First-principles data

Compound  Space group  Case  Theory  Result  experiment
In3Ga3AlBN8  Cm  -  DFT-PBE  formation energy -0.18 eV per atom  -
TaNbO5  Pmc21  neutral O vacancy (next to 1 Nb and 1 Ta), 28-atom cell  DFT (r2SCAN)  computed width of the largest electronic gap close to E_F 1.766 eV; computed HOMO-LUMO gap 0.373 eV  -
Pb₄SO₃  Pm  -  rVV10  mean nearest-neighbour (NN) distance of oxygen for a coordination number of 4 2.522 Å; mean nearest-neighbour (NN) distance of sulfur for a coordination number of 4 2.686 Å  -
Ge₂SnSi₃N₈  Cm  -  DFT-PBE  hole effective mass m_h* harmonically averaged over directions 0.766 m_e; energy of mixing ΔE_mix (reference states: GeSi₂N₄ and GeSn₂N₄, both in space group R3m) 103.8 meV atom⁻¹  -
Ga₂Te₅(100) surface  I4/m  t_film = 11.8 Å  SevenNet-l3i5 (machine-learned potential)  surface energy σ 0.09 J/m²  -
Ti2TaNbAl12  Pmmm  neutral Ti vacancy, 32-atom cell  rSCAN  density of states N(E) averaged over approximately E_F ± 0.4 eV 0.307 states/eV per atom  -
SnGeBi₄Te₈  Cm  free-standing 2D crystal, 1-layer-thick film  SevenNet-l3i5+D3(BJ) (machine-learned potential)  energy of cleavage 0.48 J/m²  -
ZrHfO₄  I4̄m2  -  HSE06@PBE  computed E_g 6.03 eV  -
WMoS₄  C2/m  free-standing 2D crystal, 1-layer-thick film  PBE+D3(BJ)  ionization energy 5.81 eV  -
cubic perovskite AlYO₃  -  -  SevenNet-0+D3(BJ) (machine-learned potential)  atomic volume 10.1 A^3/atom  AlYO3 (P63/mmc): volume = 12.34 Å³/atom (diffraction)
Zn₂Ge₂AsP₃  C2  -  DFT-PBE  formation energy -0.21 eV per atom  -
WRuO4  Cmmm  (010) surface, 10.2 Å film  DFT (r2SCAN)  density of states N(E) averaged over approximately E_F ± 0.2 eV 0.382 states/eV per atom  -